{"formula": "SrSbNO2", "sg": "No. 140", "xc": "MACE-MPA-0 (machine-learned potential)", "cell volume per atom [Å³ per atom]": 13.7}
{"formula": "TaScCa2O6", "sg": "No. 25", "xc": "SCAN", "cell volume per atom [Å³ per atom]": 13.1}
{"formula": "GeSi2", "sg": "No. 74", "case": "at 1.5 GPa", "xc": "GFN1-xTB (tight binding)", "cell volume per atom [Å³ per atom]": 22.3}
{"formula": "alpha-TiO", "case": "+1% biaxial strain in the (001) plane", "xc": "r2SCAN", "cell volume per atom [Å³ per atom]": 10.9, "experiment": "unstrained TiO (C2/m): volume 10.80 Å³/atom (diffraction)"}
{"formula": "Sn2PbBaO6", "sg": "No. 38", "case": "-0.8% biaxial strain in the (001) plane", "xc": "PET-OMat-S (machine-learned potential)", "cell volume per atom [Å³ per atom]": 14.4}
{"formula": "Hf2SrBaO6", "sg": "No. 225", "xc": "r2SCAN", "cell volume per atom [Å³ per atom]": 14.1}
{"formula": "Mn3CuAu2Sn2", "sg": "Amm2", "case": "+1% uniaxial strain along [100]", "xc": "PBE", "cell volume per atom [Å³ per atom]": 17.0}
{"formula": "AlGa3In2P6", "sg": "No. 8", "xc": "PBEsol", "cell volume per atom [Å³ per atom]": 21.8}
{"formula": "In2GaSeS3", "sg": "P3m1", "case": "at 3 GPa", "xc": "PBE+D3(BJ)", "cell volume per atom [Å³ per atom]": 23.0}
{"formula": "Nb2AsP", "sg": "No. 44", "case": "+1% biaxial strain in the (001) plane", "xc": "AM05", "cell volume per atom [Å³ per atom]": 16.5}
{"formula": "Zr4Co2In5", "sg": "P2/m", "xc": "PET-OMAD-S (machine-learned potential)", "cell volume per atom [Å³ per atom]": 19.7}
{"formula": "NbNaSe2", "sg": "No. 194", "xc": "PBE", "cell volume per atom [Å³ per atom]": 20.7, "experiment": "volume 20.10 Å³/atom (diffraction)"}
{"formula": "Ni2BaP2", "sg": "No. 139", "xc": "PBE", "cell volume per atom [Å³ per atom]": 18.7}
{"formula": "Sn4S5Se3", "sg": "P3m1", "case": "-1.5% biaxial strain in the (0001) plane", "xc": "LDA", "cell volume per atom [Å³ per atom]": 22.4}
{"formula": "W3V", "sg": "No. 65", "case": "+1.6% biaxial strain in the (010) plane", "xc": "PET-OMAD-S (machine-learned potential)", "cell volume per atom [Å³ per atom]": 15.3}
{"formula": "Al3Ga2P2As3", "sg": "No. 44", "xc": "PBE", "cell volume per atom [Å³ per atom]": 22.5}